First-principles data

With HSE06, we obtain for Ni₃Mo (Pmmn, orthorhombic) ((010) biaxial strain, ε = -2.4%) an atomic volume of 11.1 Å3/atom. In the lab, unstrained Ni3Mo (Pmmn) shows a volume of 11.90 Å³/atom (diffraction).

Calculations on GaCr₂N (R3m, rhombohedral) (without spin polarization) with WC (remark: doubtful: it includes the strain energy of another functional's geometry) yield an energy referenced to the state obtained from a ferromagnetic (FM) initial guess of 0.08 meV per Cr atom.

With B3PW91, we obtain for ordered Ga₀.₂Al₀.₈As (I4̄m2, tetragonal) a theoretical band gap E_g of 2.48 eV.

Calculations on Pt₅NiRh₄ (P3m1, trigonal) with PET-OMat-S (machine-learned potential) yield a bulk modulus K of 229 GPa.

Calculations on TlHF₂ (R3̄m, rhombohedral) with LC-ωPBE yield a theoretical minimum direct band gap of 10.77 eV.

Calculations on HfMoSi2C4 (P3m1) with RPA@r2SCAN yield an enthalpy of formation of 0.16 eV/atom.

Calculations on InCoMn₂ (F4̄3m, cubic) with GAM (remark: doubtful) yield an atomic volume of 15.9 Å3/atom.

Calculations on CrIBr2 (C2) (spins alternating (001) planes) with HSE06 yield a theoretical band gap E_g of 2.37 eV.

Calculations on CuFe₂Zr₃ (P4/mmm, tetragonal) with MS-PBEl yield an average DOS within approximately ±0.2 eV of the Fermi level of 0.537 states/eV per atom.

With EAM (force field), we obtain for W₇Ti (P4/mmm, tetragonal) an atomic volume of 16.0 Å3/atom.

Calculations on Sc3CoIn2 (P4/mmm) (at 15 GPa) with PBEsol yield an atomic volume of 16.9 Å3/atom.

Calculations on In₂Fe₆N (Fm3̄m, cubic) with MACE-MPA-0 (machine-learned potential) yield a bulk modulus K of 161 GPa.

With r2SCAN+D3(BJ)-ATM, we obtain for C₂₀H₈O₂ (P2₁/c, monoclinic) an enthalpy of formation of -0.02 eV/atom.

With TASK, we obtain for C₆H₉N₅Pd (P1̄, triclinic) (under 2 GPa pressure) (remark: doubtful) a CBM effective mass of 4.44 m_0.

Calculations on Cu₂AgBr₄ (P4̄2m, tetragonal) (under 1 GPa pressure) with MACE-MPA-0 (machine-learned potential) yield an atomic volume of 27.4 Å3/atom.

Calculations on PtHfSr₂O₆ (Fm3̄m, cubic) (under 2.5 GPa pressure) with MACE-MPA-0 (machine-learned potential) yield an atomic volume of 13.2 Å3/atom.

Calculations on SnZrHf₂S₈ (P2/m, monoclinic) with rev-vdW-DF2 yield an atomic volume of 22.6 Å3/atom.

Calculations on Ni₄Co (R3̄m, rhombohedral) with r2SCAN-L yield a net magnetization of 0.86 Bohr magnetons per atom.

With HSE06, we obtain for NbBiSn₂O₆ (R3, rhombohedral) (+4.5% uniaxial deformation along [112̄0], cell otherwise fixed) a theoretical minimum direct band gap of 3.331 eV and an orientationally averaged effective hole mass (harmonic average) of 0.637 m_0.

Calculations on MgAg2TeSe4 (Imma) (+0.5% biaxial strain in the (010) plane) with HSE06 yield a theoretical band gap E_g of 0.00 eV.

With r²SCAN, we obtain for Ga₃FeLa (I4mm, tetragonal) an enthalpy of formation of -0.41 eV/atom.

With HSE06, we obtain for Nb3Ir (Pm-3n) (+1.2% biaxial strain in the (111) plane) a theoretical band gap E_g of 0.00 eV. Experimentally, unstrained Nb3Ir (A15, Pm-3n) has a band gap of 0 eV (a metal, no gap).

With r²SCAN, we obtain for rhodium metal (R3̄m, rhombohedral) (under 4.5 GPa pressure) an atomic volume of 13.6 Å3/atom. When Rh (Fm-3m) at ambient pressure is measured, the volume is 13.75 Å³/atom (diffraction).

With GAM, we obtain for A15 RuCr₃ an atomic volume of 12.2 Å3/atom.

Calculations on Ni₃SrO₄ (Cmmm, orthorhombic) (fixed SrCu₃O₄ cell) with r2SCAN+rVV10 yield a theoretical band gap E_g of 0.00 eV.

With HSE06, we obtain for Zn₄NaAs₃ (R3̄m, rhombohedral) (uniaxially strained by +1.6% along [112̄0]) a theoretical minimum direct band gap of 0.696 eV, an E_strained − E_unstrained of 1.608 meV atom⁻¹ and a stress along the uniaxial loading direction (positive for tension) of 1.631 GPa.

With HSE06, we obtain for Ni₃CoFe₂Re₄ (P4mm, tetragonal) a net magnetization of 0.80 Bohr magnetons per atom.

With HISS, we obtain for NbC (F-43m) a bulk modulus K of 236 GPa. As measured, NbC (Fm-3m) has a bulk modulus of 296 GPa.

With rev-vdW-DF2, we obtain for tin monosulfide (P2₁/m, monoclinic) (under biaxial strain of +2% in the (001) plane, other dimensions fixed) a CBM effective mass of 0.22 m_0. Experimentally, unstrained SnS (Pnma) has an electron mass of 0.45 m_e (density-of-states, approximate).

With r²SCAN, we obtain for ordered GaP₀.₄As₀.₂Sb₀.₄ (R3m, rhombohedral) a theoretical band gap E_g of 0.00 eV.

Calculations on Ni₃Mn₃Li₅Mg (Imm2, orthorhombic) with PBEsol+DMFT yield a largest paramagnetic-state d-shell local moment at long times of 3.650 μ_B and a largest instantaneous d-shell moment m_inst of 3.739 μ_B.

With r²SCAN, we obtain for Nb₃HfO₈ (R3̄m, rhombohedral) ((0001) biaxial strain, ε = -2%) an a-axis lattice constant of 3.514 Å, a c lattice constant of 34.83 Å, a D_calc of 7.826 g/cc and a mean nearest-neighbour (NN) spacing of 2.148 Å.